Calculated properties

compound	space group	system	observed	theory	remark	electron work function [eV]
ordered GaTe₀.₅Se₀.₅	-	substitutional Cd on the Ga site (Cd_{Ga}) (next to 1 Ga and 3 Te) in a sheet, 12.5% Cd substitution	-	DFT-PBEsol	doubtful	5.49
ScCoSi (scandium cobalt silicide)	Pnma	(0 1 0)-oriented surface, 3.9 Å slab	-	DFT-PBEsol	-	3.51
Cu₂Al₃ intermetallic	-	(0001) film, roughly 10 Å in thickness, outermost Al sites occupied by Co	-	DFT-PBEsol	-	4.38
2H-Ag	-	(0001)-oriented surface, 18.8 Å slab	Ag (phase not stated): work function 4.3 eV (vacuum work function)	DFT (LDA)	-	4.90
eta2-AlCu	-	(1 0 0)-oriented surface, 15.9 Å slab	-	DFT-PBE	-	4.00
B19 MoIr	Pmma	(001) surface, 4.8 Å film	-	DFT-PBEsol	-	5.28
SrHfSe₆ (strontium hafnium selenide)	-	sheet	-	DFT-PBE	doubtful	4.78
MoP (molybdenum phosphide)	P6̄m2	(112̄0)-oriented surface, 9.6 Å slab	-	revPBE	-	4.52
Sn	Cmce	(0 0 1)-oriented surface, 9.7 Å slab	Sn (I41/amd): work function 4.38 eV (clean surface in vacuum)	DFT-PBEsol	-	4.00
ordered Zr₀.₅Ti₀.₅Si	P2₁/m	(0 1 0)-oriented surface, 7.4 Å slab	-	DFT-r2SCAN	-	3.75
MgCu	P4mm	(110) surface, 6.6 Å film	-	DFT-r2SCAN	-	3.94
MoTeSe	-	sheet	-	DFT-PBE	-	4.66
V₂N (vanadium nitride)	I4₁/amd	(1 1 0)-oriented surface, 7.0 Å slab	-	WC	-	3.62
TaWGe₂Si₂	-	(100) film, ≈8-Å-thick layer with the outermost Ge substituted by C, indices in the ordered crystal's lattice basis	-	rev-vdW-DF2	-	4.76
Ta2Si	I4/mcm	(101) surface, 3.9 Å film	-	DFT (LDA)	-	4.20
alpha-Ti	P6₃/mmc	(0001)-oriented surface, 13.8 Å slab	work function 4.45 eV ((0001) face)	DFT-PBE	-	4.39
CaNi₂As₂ (calcium nickel arsenide)	I4/mmm	(1 0 0)-oriented surface, 6.2 Å slab	-	DFT (LDA)	-	4.05
TiO (titanium oxide)	P6̄2m	(101̄1)-oriented surface, 7.1 Å slab	TiO (phase not stated): work function 4.7 eV (photoemission spectroscopy)	DFT-r2SCAN	-	3.47
PdPtSi₂ (palladium platinum silicide)	Pmn2₁	(1 0 0)-oriented surface, 5.4 Å slab	-	revPBE	-	4.59
FeB-type TiSi	-	(0 0 1)-oriented surface, 9.9 Å slab	-	DFT-r2SCAN	-	4.13
Fe₃Co intermetallic	-	(010) film, parent-cubic {110} orientation, thickness of about 8 Å, with replacement of the outermost cobalt by palladium	-	DFT-r2SCAN	-	4.86
body-centered tetragonal In	-	(0 0 1)-oriented surface, 9.1 Å slab	In (I4/mmm): work function 4 eV	DFT-r2SCAN	-	4.04
3R-NbS₂	-	sheet, layer count 1	-	DFT (LDA)	-	6.28
TaAl intermetallic	R3̄m	(112̄0)-oriented surface, 7.3 Å slab	-	DFT-PBE	-	3.72